DFT results

Compound  Space group  Case  measured  Method  Result
YAlI4  C2/m  -  -  rVV10  formation energy -1.30 eV per atom
Al4Sb3As  R-3m  external pressure of 3 GPa  -  PBEsol  lowest optical phonon at the zone centre (negative if imaginary) 65.88 cm⁻¹
Mg-Au-In compound Mg4AuIn  I422  -  -  r2SCAN  volume 21.7 Å³ per atom
KLaF4 (potassium lanthanum fluoride)  P4/mmm  -  -  PET-MAD-S 1.6 (machine-learned potential)  mean lattice thermal conductivity at 300 K 4.972 W/(m K); lattice thermal conductivity across the c axis at 300 K 6.172 W/(m K); lattice thermal conductivity along the c axis at 300 K 2.572 W/(m K); mean lattice thermal conductivity at 300 K with a single isotope of each element 4.977 W/(m K)
BaMgAg2V2O8  P-3  -  -  LDA  calculated band gap 2.76 eV
MgSn2HgS4 (magnesium tin mercury sulfide)  P2/m  -  -  r2SCAN  bulk modulus 66 GPa
Ti-Fe-Co-Ga compound TiFeCoGa  F-43m  -  -  LDA  formation energy -0.59 eV per atom
wurtzite ZnS  -  -  ZnS (cubic, F-43m): hole mobility = 0.001 m²/(V s) (298 K); ZnS (phase not stated): electron mobility = 180 cm²/(V s) (300 K, high-purity); ZnS (wurtzite, P63mc): electron mobility = 165 cm²/(V s) (along c, drift mobility); ZnS (α, wurtzite, P63mc): electron mobility = 165 cm²/(V s) (in the basal plane)  PBEsol on HSE06 bands+SOC  electron mobility at 300 K (mean over directions) 434.0 cm²/(V s); electron mobility at 300 K (in the basal plane) 421.6 cm²/(V s); electron mobility at 300 K (along c) 458.9 cm²/(V s); electron mobility at 300 K (along the stress) 421.6 cm²/(V s); electron mobility at 300 K (across the stress, on average) 440.2 cm²/(V s); hole mobility at 300 K (mean over directions) 37.29 cm²/(V s)
GeO  Imm2  external pressure of 4 GPa  -  HSE06  calculated band gap 2.51 eV
Cu2Ga2Se3S  C2  external pressure of 4 GPa  CuGaS0.5Se1.5 (alloy, I-42d) at ambient pressure: band gap = 1.87 eV (experimental value quoted from Samanta)  HISS  calculated band gap 2.40 eV
MgNi2AuN  P4/mmm  -  -  optPBE-vdW  density of states within about 0.4 eV of the Fermi level 0.700 states/eV per atom
K2TlInO4 (potassium thallium indium oxide)  P2/m  -  -  r2SCAN  calculated smallest direct gap 1.896 eV